First-principles data

We ran DFT-HSE06 on MoSn2 (space group P6_222) (+1.6% biaxial (0001) strain at constant perpendicular cell length) (remark: doubtful: the step to a band edge, which was taken from another method's bands, may not hold here) and found that its calculated bandgap is 0.7 eV. When InAlSe3 (space group R32) is calculated with MACE-MPA-0 (machine-learned potential), the V/N is 24 Å3/atom. We ran PET-MAD-S 1.6 (machine-learned potential) on NiAs-type ScTe (space group P63/mmc) and found that its formation energy from the elements is -1.4 eV per atom. When NaLaPb2O6 (space group P4/mmm) is calculated with DFT-PBEsol, the Voigt–Reuss–Hill shear modulus is 48.31 GPa, the polycrystalline Young's modulus (Hill) is 127.7 GPa, the elastic constant C11 is 218.0 GPa, the elastic constant C12 is 61.09 GPa, the elastic constant C13 is 74.45 GPa and the elastic constant C33 is 216.2 GPa. We ran PW91 on BiIn3O6 (space group R3) (+1.2% equibiaxial strain in (11-20)) (remark: doubtful) and found that its orientationally averaged effective hole mass (harmonic average) is 2.542 mₑ. We ran TPSS on rock-salt tin(II) selenide and found that its longitudinal sound speed in the polycrystalline material is 3.892 km/s, its transverse sound velocity v_t of the polycrystalline aggregate is 2.198 km/s and its Θ_D (elastic) is 241.2 K. In the lab, SnSe (Pnma) shows a longitudinal speed of sound of 2730 m/s, or 2.73 km/s (ultrasonic pulse echo) and a transverse speed of sound of 1250 m/s, or 1.25 km/s (ultrasonic pulse echo). In the lab, SnSe (orthorhombic Pnma) shows a Debye temperature of 206 K (single crystal, calorimetric, heat capacity). We ran DFT-PBEsol on GeSiN2O (space group Cm) (-0.5% equibiaxial strain in (001)) and found that its maximum first-shell bond length around germanium is 1.835 angstrom and its strain along the (001) plane normal is 0.132 %. When W5GeSi9 (space group Fmm2) is calculated with MACE-MPA-0 (machine-learned potential), the formation energy from the elements is -0.3 eV per atom. When CuMn7C2 (space group P4/mmm) is calculated with MACE-MPA-0 (machine-learned potential), the bulk modulus K is 138 GPa. We ran DFT-PBE on Mn2Ir5GeP2 (space group Pbam) and found that its lattice constant a is 9.096 angstrom, its lattice constant b is 9.173 angstrom and its c-axis lattice parameter is 3.498 angstrom. We ran DFT-PBEsol on CdZnTe2 (space group P3m1) and found that its elastic constant C33 is 86.81 GPa and its elastic constant C44 is 14.63 GPa. When HfZrTi2Si4 (space group Pm) (+1.2% equibiaxial strain in (001)) is calculated with DFT-PBE, the V/N is 17 Å3/atom. We ran DFT-PBE on AsAlNSb (space group P3m1) (remark: doubtful) and found that its D(E) averaged from about 0.2 eV below to about 0.2 eV above E_F is 0.099 states/eV per atom. When CoPtAgAl (space group P4mm) is calculated with DFT-PBE, the elastic constant C12 is 91.51 GPa, the elastic constant C13 is 141.4 GPa, the elastic constant C33 is 132.5 GPa, the elastic constant C44 is 75.74 GPa, the largest local spin magnetic moment μ_spin is 1.077 μB and the directionally averaged bare plasma frequency is 4.704 eV. When W3MoGeSi7 (space group Pm) (-2% equibiaxial strain in (010)) is calculated with vdW-DF-cx, the D(E) averaged from about 0.4 eV below to about 0.4 eV above E_F is 0.121 states/eV per atom. When Ti4TaCN4 (space group Imm2) is calculated with SevenNet-0 (machine-learned potential), the V/N is 10 Å3/atom. We ran PBE+rVV10L on a 2D sheet of SnGeS2TeSe (+3% in-plane uniaxial strain perpendicular to the shortest lattice vector, other dimensions fixed) (remark: doubtful) and found that its D(E) averaged from about 0.2 eV below to about 0.2 eV above E_F is 0.256 states/eV per atom. When Sc3In3AlN7 (space group Cm) (+3% biaxial strain in the (001) plane) is calculated with PBE+rVV10L, the calculated minimum direct energy gap is 1.221 eV. We ran DFT-r2SCAN on strontium boride (SrB6) (space group Pm-3m) and found that its V/N is 11 Å3/atom. When a 2D sheet of vanadium(IV) telluride (VTe2) is calculated with DFT-PBEsol, the D(E) averaged from about 0.2 eV below to about 0.2 eV above E_F is 0.633 states/eV per atom, the degree of spin polarisation around E_F is -18.91 % and the largest local spin magnetic moment μ_spin is 0.668 μB. When HfSn3S8 (space group P2/m) is calculated with HSE06@PBE, the calculated minimum direct energy gap is 1.652 eV. When CoAg (space group Cmmm) is calculated with MACE-MPA-0 (machine-learned potential), the V/N is 15 Å3/atom. When Rb2Pd3Te4 (space group Fddd) (under uniaxial strain of +3% in the [100] direction) is calculated with MACE-MPA-0 (machine-learned potential), the V/N is 32 Å3/atom. When Cr6AlSi (space group Pm-3) is calculated with DFT-r2SCAN, the D(E) averaged from about 0.2 eV below to about 0.2 eV above E_F is 0.711 states/eV per atom.